Au3NiKC6N6 [P312], B substituting for C, on 1 of 12 sublattice sites by DD-RSH-CAM → computed gap between filled and empty levels 2.606 eV, net spin moment of the cell 3 μB, largest spin moment on one atom 1.867 μB
HfSc3C2S2 [P3m1], Se substituting for S (next to 3 Hf and 3 Sc), on 1 of 8 sublattice sites by r2SCAN meta-GGA → density of states within about 0.4 eV of the Fermi level 0.261 states/eV per atom
Ga6P3As2Sb [Pm], neutral As vacancy (site 2 of 2), 24-atom cell, from the pure elements by AM05 (remark: doubtful: it includes the strain energy of another functional's geometry) → formation energy 2.96 eV
ordered Hf0.625Ti0.375C [P1] by r2SCAN meta-GGA → lattice constant a 3.208 Å, lattice constant b 3.208 Å, lattice constant c 20.95 Å
Ir2BaAs2 [I4/mmm] by DFT (PBEsol) → bulk modulus 96 GPa
AlAu8Pd2 [P-1], neutral Pd vacancy defect, 33-atom supercell by HSE06 hybrid DFT → density of states within about 0.4 eV of the Fermi level 0.283 states/eV per atom
NbSe2 [Cm], Sb substituting for Se (site 2 of 2), on 1 of 24 sublattice sites by rVV10 → substitution energy 1.63 eV
In2AlSb3 [Imm2], (010) surface, 13.5 Å film by DFT (PBEsol) → ionization potential 4.61 eV
Pb4NaB3N6 [Im-3m] by WC → density of states within about 0.4 eV of the Fermi level 0.125 states/eV per atom
hexagonal VB2, Na substituting for vanadium, on 1 of 8 sublattice sites by HSE06 hybrid DFT (remark: doubtful: it includes the strain energy of another functional's geometry) → substitution energy 3.92 eV
CoCuBaF6 (100) [C2], t_film = 5.6 Å by HISS → largest spin moment on one atom 2.638 μB
Cu5Ni2Pt (100) [I4/mmm], t_film = 9.0 Å by HSE06 hybrid DFT (remark: doubtful) → density of states within about 0.2 eV of the Fermi level 0.300 states/eV per atom
Ga3ZnCa (100) [I4mm], t_film = 8.3 Å by DFT-LDA → work function 4.19 eV
Ga2AuZr [P4/mmm], Al substituting for Ga, on 1 of 16 sublattice sites by r2SCAN meta-GGA → lattice constant a 4.191 Å, lattice constant c 3.976 Å, mean distance from the doped site to its 12 nearest neighbours 2.897 Å, change in volume per atom 0.001 %
Cu3PdBa2Sb4 [P-4m2], neutral Cu vacancy defect (4-fold site), supercell size: 30 atoms, reference: pure elements by PET-OMat-S (machine-learned potential) → formation energy 0.28 eV
Al2NiY (100) [Cmmm], t_film = 6.2 Å by r2SCAN meta-GGA → work function 4.12 eV
Pt7ScCa2P3 [I-4m2], neutral Pt vacancy defect (site 3 of 4), supercell size: 26 atoms, reference: pure elements by DFT (PBEsol) → formation energy 1.91 eV
Cs2LiAlCl6 [P-3m1], Sn substituting for Al, 25% Sn by r2SCAN meta-GGA → net spin moment of the cell 1 μB, largest spin moment on one atom 0.306 μB
HfNAt, O substituting for N in a sheet, on 1 of 8 sublattice sites by HSE06 hybrid DFT (remark: doubtful) → work function 3.04 eV
Nb2Pd4TlGa [Pmmm] by DFT (PBEsol) → volume 16.1 Å³/atom
VCs3O2S2 (100) [Imm2], t_film = 13.0 Å by PBEsol+U (remark: doubtful: it includes the strain energy of another functional's geometry) → surface energy 0.04 J/m2
Al2Fe3Si3 [P-1] by DFT-LDA → computed band gap 0.21 eV [experiment: band gap 0.18 eV (polycrystal, Arrhenius plot of resistivity)]
PdSr2Ba (001) [Cmcm], t_film = 20.7 Å by HSE12s → computed band gap 0.00 eV
Al3Au3SeS5 [Cm] by r2SCAN meta-GGA → formation energy -0.83 eV/atom
Cu5Ge [C2/m] by r2SCAN meta-GGA → formation energy 0.02 eV/atom
Mg6YTi [P4/mmm], neutral Ti vacancy, 32-atom cell by HSE06 hybrid DFT → density of states within about 0.4 eV of the Fermi level 0.443 states/eV per atom, spin polarisation near the Fermi level -13.38 %, net spin moment of the cell 8.646 μB, largest spin moment on one atom 1.970 μB
Ag2Zn2AlGaTe6 [P1] by HSE06 hybrid DFT (remark: doubtful) → hole mass (harmonic mean over directions) 0.610 m_e
ordered Hf0.875Ti0.125C [C2/m] by PBEsol+DMFT → largest lasting moment of a d shell in the paramagnet 0.018 μB, largest instantaneous moment of a d shell 1.468 μB
Pd9Co19Fe2 [P321], distant pair by r2SCAN meta-GGA → density of states within about 0.4 eV of the Fermi level 0.833 states/eV per atom, spin polarisation near the Fermi level -67.76 %, net spin moment of the cell 44.06 μB, largest spin moment on one atom 3.229 μB, interaction energy of the pair (negative for attraction) -0.017 eV
ordered Mo1.5W0.5O3 [R3] by r2SCAN meta-GGA → density 8.936 g/cm³, mean distance to the nearest neighbour 2.054 Å, lattice constant a 4.644 Å, lattice constant c 16.94 Å, mean distance from Mo to its 6 nearest neighbours 2.099 Å, mean distance from W to its 6 nearest neighbours 2.083 Å
Fe2HoB2 (100) [I4/mmm], t_film = 3.6 Å by DFT (PBEsol) → mean distance to the nearest neighbour 1.991 Å, distance between the film's outermost nuclei 2.806 Å, shortest distance between two atoms 1.694 Å
Pt2GeSi2 (100) [P21/m], t_film = 11.9 Å by r2SCAN meta-GGA → work function 4.72 eV